Formula & Space group & System & Theory & Result & observed \\
\hline
Sn$_{3}$ZnO$_{4}$ & Pmm2 & chlorine dopant on an oxygen site (Cl$_{O}$) (next to 2 Zn), 1 out of 16 & PBE+D3(BJ) & lattice constant a 3.835 Å; lattice constant b 7.710 Å; lattice constant c 4.956 Å; mean distance from the doped site to its 2 nearest neighbours 2.343 Å; change in volume per atom 5.161 % & - \\
chromic anhydride (CrO$_{3}$) & Ama2 & vanadium dopant on a chromium site, 1 out of 8 & PBE+D3(BJ) & lattice constant a 5.776 Å; lattice constant b 8.588 Å; lattice constant c 4.719 Å; mean distance from the doped site to its 4 nearest neighbours 1.730 Å; change in volume per atom -0.619 % & - \\
In$_{5}$AlP$_{3}$As$_{3}$ & P3m1 & magnesium dopant on an indium site (Mg$_{In}$) (site 1 of 5), 1 out of 15 & DFT (PBEsol) & lattice constant a 4.173 Å; lattice constant c 20.46 Å; mean distance from the doped site to its 4 nearest neighbours 2.523 Å; change in volume per atom -0.331 % & - \\
BaCuGaP$_{2}$ & I$\bar{4}$m2 & cadmium dopant on a gallium site (Cd$_{Ga}$), 1 out of 5 & DFT (PBE) & lattice constant a 4.001 Å; lattice constant c 13.31 Å; mean distance from the doped site to its 4 nearest neighbours 2.629 Å; change in volume per atom 1.871 % & - \\
WCrGe$_{2}$Si$_{2}$ & Amm2 & arsenic dopant on a silicon site (As$_{Si}$) (next to 3 Cr, 5 Ge and 2 W), 1 out of 12 & DFT (PBE) & lattice constant a 4.581 Å; lattice constant b 4.584 Å; lattice constant c 7.983 Å; mean distance from the doped site to its 10 nearest neighbours 2.689 Å; change in volume per atom 0.780 % & - \\
MoSeTe & Pm & antimony dopant on a molybdenum site (Sb$_{Mo}$) (next to 2 Mo, 2 Se and 4 Te), with 25% antimony & PBE+D3(BJ) & lattice constant a 6.117 Å; lattice constant b 3.391 Å; mean distance from the doped site to its 8 nearest neighbours 2.971 Å; change in volume per atom 3.284 % & - \\
ZrSiC$_{2}$ & R3m & - & DFT (r2SCAN) & lattice constant a 3.308 Å; lattice constant c 16.90 Å & - \\
Ge$_{2}$N$_{2}$O & Cmc2$_{1}$ & - & DFT (PBE) & lattice constant a 9.460 Å; lattice constant b 5.849 Å; lattice constant c 5.193 Å & a = 9.312, b = 5.755, c = 5.105 Å (diffraction, on the paper's own axes) \\
W$_{2}$Ta & P$\bar{3}$m1 & - & DFT (PBE) & lattice constant a 4.549 Å; lattice constant c 2.800 Å & - \\
zinc-blende GaAs & F-43m & Fe substituting for Ga, 1 in 27 & DFT (PBE) & lattice constant a 5.761 Å; mean distance from the doped site to its 4 nearest neighbours 2.420 Å; change in volume per atom -0.305 % & - \\
rock-salt columbium carbide & Fm$\bar{3}$m & - & DFT (PBEsol) & lattice constant a 4.450 Å; density 7.909 g/cm³; mean distance to the nearest neighbour 2.225 Å; shortest distance between two atoms 2.225 Å & a = 4.47 Å (fcc, 298 K), density = 7780 kg/m³ (298 K) \\
Mg$_{3}$SSe$_{2}$ & P3m1 & chlorine dopant on a sulfur site (Cl$_{S}$), 1 out of 4 & DFT (PBE) & lattice constant a 4.208 Å; lattice constant c 10.26 Å; mean distance from the doped site to its 4 nearest neighbours 2.696 Å; change in volume per atom 2.604 % & - \\